InGaPAs in R3m, +1% biaxial strain in the (0001) plane / PET-OMat-S (machine-learned potential) / lowest optical phonon at the zone centre (negative if imaginary): 53.41 cm⁻¹
ordered PbS$_{0.75}$Se$_{0.25}$ in Pmmm / DFT (PBEsol) / volume: 26.4 Å³ per atom
CuNi$_6$O$_8$ in Fm$\bar{3}$m / r2SCAN meta-GGA / largest spin moment on one atom: 1.610 μB
InGaCu$_2$Se$_4$ in I$\bar{4}$, under biaxial strain of -2.4% in the (001) plane / PET-OMat-S (machine-learned potential) / energy relative to the unstrained cell: 5.702 meV/atom / mean in-plane stress, positive in tension: -1.619 GPa
Ga$_5$Y$_2$N$_7$ in R$\bar{3}$m / PET-MAD-S 1.6 (machine-learned potential) / volume: 10.8 Å³ per atom
ordered W$_{0.75}$Mo$_{0.25}$O$_3$ in P4, under biaxial strain of -0.5% in the (001) plane / PET-OMAD-S (machine-learned potential) / energy relative to the unstrained cell: 0.302 meV/atom / mean in-plane stress, positive in tension: -0.727 GPa
ordered Sn$_{0.5}$Si$_{0.5}$O$_2$ in F$\bar{4}$3m / r2SCAN meta-GGA / lattice constant a: 8.115 Å / density: 2.620 g/cm³ / mean distance to the nearest neighbour: 1.658 Å
In$_4$Pd$_3$Au in P3m1 / MACE-MPA-0 (machine-learned potential) / bulk modulus: 61 GPa
A15 Ta3Si in Pm-3n / DFT (PBE) / volume: 16.8 Å³ per atom
ordered W$_{0.5}$Mo$_{0.5}$O$_3$ in P4/n, +2.4% biaxial strain parallel to (001), zero out-of-plane strain / PET-MAD-S 1.6 (machine-learned potential) / energy relative to the unstrained cell: 7.399 meV/atom / mean in-plane stress, positive in tension: 3.037 GPa
Sn$_3$P$_2$ in Pn$\bar{3}$m / DFT (PBEsol) / volume: 27.6 Å³ per atom
4H-Ge in P63/mmc / r2SCAN meta-GGA / lattice constant a: 4.005 Å / lattice constant c: 13.15 Å / density: 5.282 g/cm³ / mean distance to the nearest neighbour: 2.453 Å [expt.: a = 3.99, c = 13.107 Å (4-layer polytype, powder X-ray diffraction refinement); Ge (diamond, Fd-3m): density = 5.36 g/cm³ (293 K)]
GaBiFeO$_4$ in Imma / PBE+U / lattice constant a: 6.405 Å / lattice constant b: 6.526 Å / lattice constant c: 8.976 Å
ZrGeO$_4$ in P$\bar{4}$2$_1$m / SevenNet-l3i5 (machine-learned potential) / shear modulus (Hill average): 95.42 GPa / Young's modulus (Hill average): 245.9 GPa / elastic constant C11: 241.9 GPa / elastic constant C12: 154.1 GPa / elastic constant C13: 144.1 GPa / elastic constant C33: 420.5 GPa
Zn$_2$Cd$_3$S$_3$Se$_2$ in Cm, +0.75% axial strain in the [001] direction / optB88-vdW / hole mass (harmonic mean over directions): 0.251 m_e
Ba2CoNiSe4 in P4mm, on the lattice of Ba2CoNiS4 / DFT (PBEsol) / density of states within about 0.2 eV of the Fermi level: 0.516 states/eV per atom
GeSi5 in P31m, on the lattice of SnSi5 / GFN1-xTB (tight binding) (remark: without LO-TO splitting) / top optical phonon: 410 cm⁻¹
ZrSiO$_4$ in Cmmm / HSE06 hybrid DFT / theoretical band gap: 3.03 eV [expt.: ZrSiO4 (amorphous): band gap = 6.0 eV]
Bi$_2$OSe$_2$, sheet / DFT (PBEsol) / theoretical band gap: 0.95 eV
low quartz (SiO$_2$), -1.2% axial strain in the [0001] direction / Tersoff (force field) / energy relative to the unstrained cell: 0.400 meV/atom / uniaxial stress, positive in tension: -0.794 GPa
CoCr$_3$Li$_4$O$_8$ in P2 / PBE+U / lattice constant a: 5.062 Å / lattice constant b: 5.831 Å / lattice constant c: 5.118 Å / β of the conventional cell: 109.2 °
Ga, sheet / DFT-LDA / density of states within about 0.4 eV of the Fermi level: 0.390 states/eV per atom
Al$_2$GaNi$_2$ in P3m1, sheared by +3% between the [11$\bar{2}$0] and [0001] axes / DFT (PBEsol) / theoretical band gap: 0.00 eV
perovskite KMgF3 in Pm-3m, +3% uniaxial strain along [110] / HSE06@PBE / theoretical band gap: 9.39 eV